Calculated properties

InAl2P2As (space group I-4m2) / PET-OMAD-S (machine-learned potential) / volume 22.8 Å³ per atom
hexagonal close-packed Mg / PBE / volume 23.6 Å³ per atom [measured: volume = 23.24 Å³/atom (diffraction)]